First-principles data

When CuNiO2 [C2/m] is calculated with DFT (r2SCAN) (remark: doubtful), the volume is 10 Å³/atom.
We ran DFT-PBEsol on BaSrZnAs₂ [Cmc2₁, #36] and found that its lowest optical phonon at the zone centre (negative if imaginary) is 59.45 cm⁻¹.
We ran hybrid DFT (HSE06) on YScCu2Te4 [P2/m] and found that its computed smallest direct gap is 1.308 eV and its hole mass (harmonic mean over directions) is 0.330 m_e.
As measured, Pb3O4 (tetragonal, P42/mbc) has a formation enthalpy of -734.7 kJ/mol, or -1.088 eV/atom (298 K). We ran LAK on lead(II,IV) oxide [Pbam, #55] (remark: doubtful: it includes the strain energy of another functional's geometry) and found that its energy of formation is -1.2 eV/atom.
When GaAlS₂Se [Cm, #8] (uniaxial strain ∥ [010]: -2.4%) is calculated with DFT-PBEsol, the energy relative to the unstrained cell is 4.047 meV/atom and the uniaxial stress, positive in tension is -2.371 GPa.
We ran DFT (r2SCAN) on BaSrCuGa [R3m] and found that its density of states within about 0.2 eV of the Fermi level is 0.814 states/eV per atom, its mean Fermi velocity is 2.449 10⁵ m/s, its Drude plasma energy (mean over directions) is 2.080 eV, its Drude plasma energy (in the basal plane) is 2.467 eV, its resistivity times mean free path, ρλ (mean over directions) is 51.29 10⁻¹⁶ Ω m² and its resistivity times mean free path, ρλ (in the basal plane) is 41.13 10⁻¹⁶ Ω m².
We ran LAK on Mg4PdAu3Al2 [C2] (remark: doubtful: it includes the strain energy of another functional's geometry) and found that its energy of formation is -0.4 eV/atom.
Experimentally, unstrained ZrTe2 (P-3m1) has a density of 6.38 g/cm³. Experimentally, unstrained ZrTe2 (octahedral, P-3m1) has a = 3.95, c = 6.63 Å (metal-rich sample). We ran r2SCAN+D3(BJ) on 1T-zirconium ditelluride (uniaxial strain ∥ [112̄0]: +3%) and found that its lattice constant a is 3.998 Å, its lattice constant c is 6.662 Å, its density is 6.131 g/cm³, its mean distance to the nearest neighbour is 2.896 Å, its shortest distance from Te to its first shell of neighbours is 2.896 Å and its longest distance from Te to its first shell of neighbours is 2.918 Å.
We ran OFR2 on HfTaNbAu [F4̄3m, #216] and found that its density of states within about 0.2 eV of the Fermi level is 0.859 states/eV per atom and its mean Fermi velocity is 3.301 10⁵ m/s.
In the lab, LiRhGa2 (Fm-3m) shows a volume of 13.55 Å³/atom (diffraction). When Heusler LiRhGa₂ is calculated with SG4, the volume is 13 Å³/atom.
We ran HSE06+D3 on HfPtSSe3 [P3m1] (+4.5% biaxial strain in the (0001) plane) and found that its computed smallest direct gap is 1.398 eV, its energy relative to the unstrained cell is 46.12 meV/atom and its mean in-plane stress, positive in tension is 6.893 GPa.
When Pb₄CGe₃ [P4̄m2, #115] ((001) in-plane biaxial strain of -3%) is calculated with hybrid DFT (HSE06) (remark: without LO-TO splitting), the top optical phonon is 425 cm-1.
When ordered In₀.₅Al₀.₅S₀.₅Te₀.₅ [Pm, #6] is calculated with DFT-PBEsol, the hole mass (harmonic mean over directions) is 0.656 m_e, the shear modulus (Hill average) is 18.25 GPa, the Young's modulus (Hill average) is 45.11 GPa, the highest zone-centre vibration of the computed cell is 415.4 cm⁻¹, the Poisson's ratio (Hill average) is 0.236 and the longitudinal speed of sound in a polycrystal is 3.278 km/s.
We ran MACE-MPA-0 (machine-learned potential) on Cd₃Ga₃Sb₃Se₂S [Cm, #8] and found that its transverse speed of sound in a polycrystal is 1.929 km/s and its elastic Debye temperature is 208.6 K.
We ran MACE-MPA-0 (machine-learned potential) on ScTiNO₂ [I2₁2₁2₁, #24] and found that its lowest optical phonon at the zone centre (negative if imaginary) is -168.2 cm⁻¹.
We ran PET-OMAD-S (machine-learned potential) on LaInGaSn [Pmmm, #47] (remark: without LO-TO splitting) and found that its top optical phonon is 150 cm-1.
We ran hybrid DFT (HSE06) on CaMn₂Sn₂ [I4/mmm, #139] and found that its transverse speed of sound in a polycrystal is 2.165 km/s and its elastic Debye temperature is 246.4 K.
We ran DFT (r2SCAN) on B₃Al₂P₄As [R3m, #160] and found that its lowest optical phonon at the zone centre (negative if imaginary) is 67.64 cm⁻¹, its mean lattice thermal conductivity at 300 K is 35.32 W/(m K), its lattice thermal conductivity across the c axis at 300 K is 46.38 W/(m K) and its mean lattice thermal conductivity at 300 K with a single isotope of each element is 36.13 W/(m K).
We ran DFT (r2SCAN) on Pt3Cu2 [R-3m] (at 4 GPa) (remark: doubtful: the average over energy may be far from the value at the Fermi level itself, and can even change the other way) and found that its density of states within about 0.2 eV of the Fermi level is 0.755 states/eV per atom.
When CO2 [P42/mnm] (at 4 GPa) is calculated with r2SCAN+D3(BJ), the lowest optical phonon at the zone centre (negative if imaginary) is 146.1 cm⁻¹.
We ran PET-OMAD-S (machine-learned potential) on CGeSi₄ [P3m1, #156] and found that its elastic constant C44 is 50.25 GPa, its Poisson's ratio (Hill average) is 0.269, its Vickers hardness (empirical estimate) is 8.310 GPa, its longitudinal speed of sound in a polycrystal is 7.338 km/s, its transverse speed of sound in a polycrystal is 4.125 km/s and its elastic Debye temperature is 533.0 K.
We ran DFT (r2SCAN) on Ga4BAs5 [I-4m2] (-2% uniaxial strain along [100]) and found that its computed smallest direct gap is 0.668 eV.
We ran DFT (r2SCAN) on ordered W₀.₅Mo₀.₅Ru₂Rh [Amm2, #38] and found that its volume is 14 Å³/atom.
Experiment gives Sr3GeO (Pnma) a volume of 25.73 Å³/atom (diffraction). We ran AM05 on Sr₃GeO [Imma, #74] and found that its volume is 25 Å³/atom.
We ran PBEsol+DMFT on Zr₂TiN [P6₃/mmc, #194] and found that its largest lasting moment of a d shell in the paramagnet is 0.220 μB, its largest instantaneous moment of a d shell is 1.665 μB and its mass enhancement of the quasiparticles is 1.145.
Experiment gives RuS2 (Pa-3) at ambient pressure a volume of 14.72 Å³/atom (diffraction). When pyrite-type RuS2 [Pa-3] (at 3 GPa) is calculated with DFT (r2SCAN), the volume is 15 Å³/atom.
We ran MS2 on HfTiAuCu [P4mm, #99] (remark: doubtful: it includes the strain energy of another functional's geometry) and found that its energy of formation is -0.4 eV/atom.
We ran hybrid DFT (HSE06) on ordered InP₀.₇₅As₀.₂₅ [R3̄m, #166] (remark: without LO-TO splitting) and found that its top optical phonon is 258 cm-1.
We ran DFT-PBEsol on ScZn₂ [P6/mmm, #191] ((0001) in-plane biaxial strain of -1%) (remark: without LO-TO splitting) and found that its top optical phonon is 239 cm-1.
We ran DFT-PBEsol on V₃W₅ [P4/mmm, #123] (remark: without LO-TO splitting) and found that its top optical phonon is 324 cm-1.
We ran hybrid DFT (HSE06) on K2MnCl4Br2 [I4/mmm] (-1.2% biaxial strain in the (001) plane) and found that its lowest optical phonon at the zone centre (negative if imaginary) is -32.91 cm⁻¹.
We ran DFT-PBEsol on YAu₂Si₂ [I4/mmm, #139] (+4.5% shear, axes [110] and [001]) (remark: without LO-TO splitting) and found that its top optical phonon is 488 cm-1.